DFT results

Task: estimate the r2SCAN+D3(BJ)-ATM result for HfPt2S6 [R-3].
Answer: volume 20.7 Å^3/atom

Q: What does r2SCAN meta-GGA give for cadmium telluride (CdTe) [No. 136]?
A: The volume is 37.1 Å^3/atom.
Measurements on CdTe (F-43m) find a volume of 34.01 Å³/atom (diffraction).

Task: estimate the vdW-DF-cx result for the titanium nitride Ti4N [No. 221].
Answer: volume 14.2 Å^3/atom

Task: estimate the HSE06 hybrid DFT result for CrB-type ScSi [Cmcm].
Answer: volume 18.0 Å^3/atom

Task: estimate the SevenNet-0 (machine-learned potential) result for the barium strontium oxide BaSrO4 [No. 65].
Answer: volume 16.0 Å^3/atom

Q: What does DFT (PBEsol) give for the magnesium titanium nitride MgTiN2 [No. 166] (biaxially strained by +2% in the (0001) plane)?
A: The volume is 10.0 Å^3/atom.

Q: What does r2SCAN+rVV10 give for WVTe4 [Amm2]?
A: The volume is 25.9 Å^3/atom.

Task: estimate the HSE06 hybrid DFT result for Al1 As2 Ga3 Sb2 [No. 25].
Answer: volume 25.9 Å^3/atom

Task: estimate the DFT-LDA result for Hg1 P1 Sb1 [No. 156].
Answer: volume 22.2 Å^3/atom

Q: What does PET-MAD-S 1.6 (machine-learned potential) give for intermetallic TaW2Mo3 [No. 123]?
A: The volume is 16.2 Å^3/atom.

Q: What does r2SCAN meta-GGA give for the yttrium tungsten oxide Y6WO12 [No. 148] (uniaxially strained by +1.2% along [0001])?
A: The volume is 13.6 Å^3/atom.
When unstrained Y6WO12 (R-3) is measured, the volume is 13.45 Å³/atom (diffraction).

Q: What does HISS give for HfZr3C4 [Cmmm]?
A: The volume is 12.8 Å^3/atom.